Calculated properties

Formula & Space group & Functional & Remark & Result & observed \\
\hline
La2CeO5 & R-3m & a learned potential, on a structure that the potential relaxed and DFT didn't & - & volume by a learned potential, on a structure that it relaxed and DFT didn't 15.00 Å³ per atom; formation energy by a learned potential, on a structure that it relaxed and DFT didn't -3.766 eV per atom; energy above rivals by a learned potential, on a structure that it relaxed and DFT didn't 9 meV per atom & - \\
Cs2KPdF6 & I4/mmm & r²SCAN & - & volume 19.1 Å³/atom & - \\
Ti2AlCsO6 & I41/a & r²SCAN+rVV10 & - & volume 18.2 Å³/atom & - \\
2H-GdI2 & - & r²SCAN+rVV10 & - & net magnetic moment 0.00 μB/atom & saturation moment per atom 2.443 μB (powder, magnetisation) \\
TiSrN2 & P4/nmm & r²SCAN & - & formation energy -1.59 eV/atom & - \\
TiBeCa3N4 & P-1 & r²SCAN & - & net magnetic moment 0.00 μB/atom & - \\
AuRbTe & Pmma & HSE06 with spin-orbit coupling & - & excess of the least direct gap over the band gap by HSE06 with spin-orbit coupling 0.00 eV; narrowing of HSE06's band gap by spin-orbit coupling 0.13 eV & - \\
GaNaH4 & Cmcm & r²SCAN & - & shear modulus 7.6 GPa; Young's modulus 19 GPa & - \\
Al2MgTe4 & I-42m & HSEsol & - & formation energy -0.68 eV/atom & - \\
Co2Mg3Lu2 & Cmmm & r²SCAN & - & formation energy -0.11 eV/atom & - \\
Mn2TeO6 & P21/c & r²SCAN+U & - & theoretical least direct gap 0.14 eV & - \\
VNiK2Br6 & P21/c & r²SCAN+U & - & net magnetic moment 0.50 μB/atom & - \\
AsBrCl7 & P-1 & r²SCAN+rVV10 & - & formation energy -0.45 eV/atom & - \\
P2O2F4 & Cc & r²SCAN+D4 & - & formation energy -2.42 eV/atom & - \\
SnCdCo4Ti2 & R-3m & PBEsol & - & density 8.77 g/cm³; states at Fermi level 0.32 per eV per atom & - \\
CuNdBaS3 & Cmcm & PBE & 4f levels left out & theoretical least direct gap 1.35 eV & - \\
CoFe2V & Fm-3m & PBE & - & density 7.85 g/cm³; cohesive energy 5.14 eV/atom; states at Fermi level 1.39 per eV per atom & - \\
Lu2SrSe4 & Pnma & r²SCAN+rVV10 & - & shear modulus 34 GPa; Young's modulus 85 GPa & - \\
In2SrTe2Cl2 & P3m1 & DD-r²SCANH with spin-orbit coupling & - & theoretical band gap 2.30 eV & - \\
Al2Os3Ce & P-3m1 & r²SCAN & - & formation energy -0.20 eV/atom & - \\
Sc2MgO4 & Cmcm & r²SCAN & - & volume 10.9 Å³/atom & - \\
ScLiSi2O6 & Pbcn & r²SCAN & - & net magnetic moment 0.00 μB/atom & - \\
Ti2Rh6H & Fm-3m & r²SCAN & - & theoretical band gap 0.00 eV & - \\
MgCN2 & R-3m & AFQMC on cohesion (against r²SCAN) & - & correction by AFQMC to the cohesive energy -0.08 eV per atom & - \\
NbAl2CuN4 & I-4 & r²SCANh & - & formation energy -1.05 eV/atom & - \\
Mn3KO6 & Cmcm & r²SCAN+U & - & theoretical band gap 1.31 eV & - \\
Ni3S2 & Ia-3d & r²SCAN & - & volume 13.3 Å³/atom & Ni3S2 (R32): volume 13.50 Å³/atom (diffraction) \\
cubic SrF2 & Fm-3m & r²SCAN+rVV10 & - & formation energy -4.28 eV/atom & formation enthalpy -1217.7 kJ/mol (298 K) \\
HgKSb & P63/mmc & r²SCAN & - & bulk modulus 24 GPa & - \\
FeBaO4 & I41/a & r²SCAN & - & largest atomic moment 1.28 μB; magnetisation 0.00 T; lead of parallel spins over the best other order -7 meV per magnetic atom & - \\
RuFeUSi2 & P4/nmm & r²SCAN & - & shear modulus 82.5 GPa; Young's modulus 205 GPa & - \\
PmH3 & Fm-3m & r²SCAN & 4f moments left out & net magnetic moment 0.00 μB/atom & - \\